NaAlS2 (space group I-42d)
functional: HSE
calculated least direct gap: 4.80 eV

YPtZn₂ (space group Cmcm, No. 63)
functional: r²SCAN
density: 9.48 g/cm³
energy above competing phases: 33 meV/atom
cohesive energy: 3.97 eV/atom
states at Fermi level: 0.54 per eV per atom

Fe₂(PO₄)F₃ (space group Ima2, No. 46)
functional: GGA-PBE
largest atomic moment: 3.66 μB
magnetisation: 0.00 T
lead of parallel spins over the best other order: -117.8 meV per magnetic atom

CaRh₃Ge₂ (space group Imma, No. 74)
functional: r²SCAN
volume: 17 Å³/atom

Zr2N2Se (space group P63/mmc)
functional: r2SCAN+rVV10
volume: 15 Å³/atom

WCrReP (space group I4̄2m, No. 121)
functional: r²SCAN
energy of formation: -0.2 eV/atom

CaGa₂O₄ (space group Pmmn, No. 59)
functional: r2SCAN+rVV10
volume: 12 Å³/atom
measured: CaGa2O4 (P21/c): volume = 13.29 Å³/atom (diffraction)

Ca₂LaF₇ (space group I4/mmm, No. 139)
functional: HSE
calculated least direct gap: 8.39 eV
density: 4.48 g/cm³

Sr₂HfGeO₆ (space group C2/m, No. 12)
functional: HSE06+D3
net moment: 0.0 μB/atom

BiIrOS₂ (space group Pnma, No. 62)
functional: HSE
calculated band gap: 1.2 eV

Ba₂NiAsO₆ (space group R3̄m, No. 166)
functional: r2SCAN+U
energy of formation: -2.2 eV/atom

Pd₂GaSi (space group P2₁, No. 4)
functional: r²SCAN
net moment: 0.0 μB/atom

MoCuSi₂ (space group P4/nmm, No. 129)
functional: r²SCAN
density: 6.71 g/cm³
cohesive energy: 4.94 eV/atom
states at Fermi level: 0.41 per eV per atom

CrHf₂CN₂ (space group C2/m, No. 12)
functional: r²SCAN
bulk modulus: 251 GPa

příbramite (CuSbSe₂)
functional: r2SCAN+D4
energy of formation: -0.2 eV/atom
measured: formation enthalpy = -98.49 kJ/mol (powder, 298 K, EMF)

LuCu3Fe4O12 (space group Im-3)
functional: r2SCAN+U
density: 6.53 g/cm³
energy above competing phases: 43 meV/atom

CsTaS3 (space group P63/mmc)
functional: HSEsol
calculated band gap: 0.0 eV

Cs₃Cr₂I₃Br₆ (space group R3m, No. 160)
functional: GGA-PBE
energy of formation: -1.2 eV/atom

Na4Fe3SbO8 (space group P43212)
functional: r2SCAN+U
density: 4.76 g/cm³
energy above competing phases: 21 meV/atom

BeB₇ (space group Cm, No. 8)
functional: r²SCAN
net moment: 0.0 μB/atom

Rb₅Nb₄VO₁₅ (space group P4, No. 75)
functional: r2SCAN+rVV10
bulk modulus: 62 GPa

TiPtAl (space group P63/mmc)
functional: r²SCAN
largest atomic moment: 0.45 μB
magnetisation: 0.00 T
size of the spin polarisation at Fermi level: 0.0 %
lead of parallel spins over the best other order: -6 meV per magnetic atom

MnFeCoNi (space group F4̄3m, No. 216)
functional: GGA-PBE
largest atomic moment: 3.23 μB
magnetisation: 2.14 T
size of the spin polarisation at Fermi level: 72 %
lead of parallel spins over the best other order: 88 meV per magnetic atom
measured: MnFeCoNi (fcc, Fm-3m): saturation moment per atom = 0.19 μB (as-cast, not at 0 K)

BaSr₄S₅ (space group P4/mmm, No. 123)
functional: r2SCANh
calculated band gap: 3.3 eV

RbMo3Se3 (space group P63/m)
functional: r²SCAN
energy of formation: -0.9 eV/atom

scheelite-type HfGeO₄
functional: r2SCANh
energy of formation: -2.9 eV/atom

KAg₂GeTe₄ (space group I4̄2m, No. 121)
functional: r²SCAN
energy of formation: -0.3 eV/atom

PdF₂ (space group Pbca, No. 61)
functional: r2SCAN linear response
magnon bandwidth by linear response: 153 meV
Curie-Weiss temperature by linear response: -470 K
magnon speed by linear response: 60.2 km/s

Mg2Nb2C (space group P-3m1)
functional: r²SCAN
density: 4.75 g/cm³
energy above competing phases: 53 meV/atom
cohesive energy: 5.07 eV/atom
states at Fermi level: 0.36 per eV per atom

AgZnVS₄ (space group I4̄, No. 82)
functional: r2SCAN+rVV10
net moment: 0.0 μB/atom

Tl₆Mo₂O₉ (space group Fm3̄m, No. 225), no spin
functional: r²SCAN
energy of formation: -1.4 eV/atom

Sc₄Pt₇Al₆ (space group Im3̄m, No. 229)
functional: GGA-PBE
net moment: 0.0 μB/atom